Computed values

Formula  Space group  System  Theory  Remark  Result  experiment
Mo2S3Te  No. 8  -  r²SCAN+D3(BJ)  -  mean spacing of the layers 6.502 Å  -
Hf3Zr2S5Te5  No. 156  -  TPSS  doubtful  density of states within about 0.4 eV of the Fermi level 0.214 states/eV per atom  -
CsRbNi2Cl6  No. 187  -  HSE  doubtful: it includes the strain energy of another functional's geometry  energy of mixing from CsNiCl3 and RbNiCl3 in the P63/mmc structure 1.878 meV/atom  -
CuGaOS  No. 156  -  MACE-MPA-0 (machine-learned potential)  -  formation energy -0.80 eV per atom  -
3R-MoSSe  R3m  sheet, 3 layers  PBE+D2  doubtful  electron affinity 5.44 eV  -
In3GaSe3S  No. 156  neutral S vacancy, pure-element reservoirs, 32-atom supercell  r²SCAN+D3(BJ)  -  formation energy 2.91 eV  -
Co3S4  Fd-3m  Te substituting for S, 6.25% Te  GGA-PBEsol  -  density of states within about 0.4 eV of the Fermi level 0.614 states/eV per atom  -
BaTaNb2O6  No. 38  neutral native Nb interstitial, pure-element reservoirs, 30-atom supercell  DFT-LDA  -  formation energy 1.78 eV  -
α-GeSe  No. 62  -  GLLB-SC  doubtful  hole mass (harmonic mean over directions) 0.363 m_e  -
GeBi2Te4  -  neutral Ge vacancy in a sheet, biaxial strain ε∥ = +1%, cell size 28 atoms  r²SCAN  -  work function 5.39 eV  -
HfZrC2  No. 123  (110) face, t_film = 9.4 Å  GGA-PBE  -  density of states within about 0.2 eV of the Fermi level 0.166 states/eV per atom  -
gamma-MoC  P-6m2  -  r²SCAN  -  density of states within about 0.2 eV of the Fermi level 0.195 states/eV per atom; mean Fermi velocity 5.884 10⁵ m/s  -
MnP-type FeP  -  neutral C interstitial defect, 32-atom simulation cell, Fe-rich chemical potentials  GGA-PBEsol  -  formation energy 3.79 eV  -
SrAl4  No. 139  Na replacing Sr, substituted fraction x = 1/5  GGA-PBEsol  -  lattice constant a 4.376 Å; lattice constant c 11.32 Å; mean distance from the doped site to its 16 nearest neighbours 3.461 Å; change in volume per atom -0.757 %  -
Ga3PAsSb  P3m1  (11-20) surface, 4.1 Å film  WC  -  calculated smallest direct gap 1.616 eV  -
B2 CoFe  Pm-3m  -  DFT-LDA  -  net magnetic moment 2.20 μB per atom  saturation moment per atom 2.4 μB (nearly complete atomic order)
In2Ga2PAs3  No. 160  Ge replacing As (next to 1 Ga and 3 In), 8.33% Ge doping  GGA-PBEsol  doubtful: the moment doesn't fit the electron count, so bands are partly filled on this k-mesh  net spin moment of the cell 0.633 μB; largest spin moment on one atom 0.112 μB  -
HfZrSnS6  No. 156  Bi replacing Zr, substituted fraction x = 1/4  PBE+D3(BJ)  -  lattice constant a 3.661 Å; lattice constant c 17.25 Å; mean distance from the doped site to its 6 nearest neighbours 2.688 Å; change in volume per atom 1.330 %  -
wolframite-type InTaO4  -  (001) face, t_film = 5.2 Å  PET-OMAD-S (machine-learned potential)  -  surface energy 1.32 J/m²  -
face-centered cubic Ru  -  neutral lattice vacancy, calculated in a cell of 27 atoms  GGA-PBE  -  density of states within about 0.4 eV of the Fermi level 1.119 states/eV per atom  -
cubic InP  No. 216  (110) face, t_film = 10.5 Å  r²SCAN  -  ionization potential 5.42 eV  ionisation energy 5.69 eV ((110) face, photoelectric threshold)
TaPtAs2Br2  No. 6  two-dimensional structure, 1-layer  PBE+D3(BJ)  -  density of states within about 0.2 eV of the Fermi level 0.489 states/eV per atom  -
SnGe3  No. 160  In replacing Sn, 25% In doping  GGA-PBEsol  -  density of states within about 0.4 eV of the Fermi level 0.174 states/eV per atom  -
Ta3Ge2Si4  No. 5  -  MACE-MPA-0 (machine-learned potential)  -  volume 15.0 Å³ per atom  -